DFT results

KRaBaPt (space group P3m1, No. 156) / r²SCAN+rVV10 / ρ$_{calc}$ 4.70 g/cm³ / decomposition energy ΔE$_{d}$ (compound minus competing phases) 8 meV per atom / cohesive energy of the solid 3.20 eV atom⁻¹ / DOS at the Fermi level 0.54 per eV per atom
LiTiTe2 (space group P-3m1) / r²SCAN+rVV10 / ρ$_{calc}$ 5.49 g/cm³ / decomposition energy ΔE$_{d}$ (compound minus competing phases) 0 meV per atom / cohesive energy of the solid 3.87 eV atom⁻¹ / DOS at the Fermi level 0.28 per eV per atom
TiO$_{2}$(B) / r²SCAN+rVV10 / volume 12 A^3/atom [experimental value: TiO2 (P42/mnm): volume = 10.38 Å³/atom (diffraction)]
La$_{4}$Gd$_{2}$O$_{9}$ (space group C2/m, No. 12) / r²SCAN / maximum local moment m$_{max}$ 6.84 Bohr magnetons / saturation magnetic polarisation J$_{s}$ 0.00 T / energy change from FM to the most stable non-FM ordering -2 meV per magnetic atom
Al$_{2}$H$_{3}$F$_{3}$ (space group R32, No. 155), substitutional Be impurity at the Al site / the study of a defect (r²SCAN, against HSE06's band edges) / defect formation energy for a midgap Fermi level, minimized over the allowed atomic chemical potentials 1.37 eV
MgO: MgO with 3 N added, in charge state +1, structure ef9cbe / PBEsol / energy relative to the starting structure -4.95 eV
cubic ErIr2Sc (space group Fm-3m), (110) facet / PET-MAD / transition-state energy for N$_{2}$ dissociation (MLIP energies and geometries) 0.36 eV / MLIP molecular adsorption energy of N$_{2}$ (MLIP-relaxed structures) -0.77 eV / E$_{ads}$(dissociated N$_{2}$, adjacent fragments, MLIP//MLIP) -0.51 eV
LaNi$_{2}$Th$_{2}$N$_{5}$ (space group Immm, No. 71), neutral N-site vacancy / r²SCAN / vacancy-induced Δμ$_{tot}$ 2.32 Bohr magnetons